- Cs2NaYCl6 (space group Fm-3m), on the lattice of Cs2NaLaCl6: r²SCAN average electron effective mass 1.63 m_0
- ScSb₃SeTe₅ (space group #8): LDA (remark: doubtful) average electron effective mass 0.29 m_0
- BiFeSrPbO₆ (space group #216), pressure: 4 GPa: MACE-MPA-0 (machine-learned potential) volume per atom 13.6 Å3/atom
- In₃ZrN₄ (space group #221): LDA (remark: without LO-TO splitting) highest Γ-point phonon frequency 478 cm⁻¹
- Mg2SSe (space group P4/mmm), +0.75% uniaxial strain along [110]: HSE06@PBE calculated electronic band gap 3.11 eV
- Cu₄PdLa (space group #160), pressure: 6 GPa: RPBE density of electronic states g(E) within roughly 0.2 eV on either side of the Fermi level 0.483 states/eV per atom
- Cu₅In₃O₄ (space group #8), pressure: 3 GPa: GGA-PBE (remark: doubtful) density of electronic states g(E) within roughly 0.4 eV on either side of the Fermi level 0.191 states/eV per atom
- PtCr₄C₂P (space group #72): GGA-PBE unit-cell edge length a 5.271 Å, lattice constant b 5.304 Å, c 12.02 Å
- AlGaCo₂ (space group #123), under biaxial strain of -1% in the (110) plane: GGA-PBE volume per atom 11.7 Å3/atom
- SnNiIn₂ (space group #123): GGA-PBE heat of formation 0.03 eV/atom
- γ-CuBr (space group #216): MS2 volume per atom 22.7 Å3/atom [experiment: volume 23.03 Å³/atom (diffraction)]
- Na₆SiWO₈ (space group #3), under biaxial strain of -1% in the (100) plane: GGA-PBEsol unit-cell edge length a 5.294 Å, lattice constant b 6.561 Å, c 5.563 Å, ρ 4.295 g cm⁻³, average nearest-neighbor distance 1.947 Å, minimum first-shell distance around W 1.849 Å
- Al₅CoMoTi (space group #123): SevenNet-l3i5 (machine-learned potential) Hill shear modulus 22.66 GPa, Young's modulus (Voigt–Reuss–Hill average) 64.24 GPa, c11 161.0 GPa, c12 159.3 GPa, c13 91.08 GPa, c33 176.1 GPa
- TaSiC₂ (space group #160): GGA-PBEsol heat of formation 0.09 eV/atom
- BiRuZr (space group #189), pressure: 8 GPa: SCAN density of electronic states g(E) within roughly 0.2 eV on either side of the Fermi level 0.592 states/eV per atom
- TiNbSnSrO₆ (space group #216), under biaxial strain of +0.75% in the (001) plane: GGA-PBE calculated electronic band gap 0.00 eV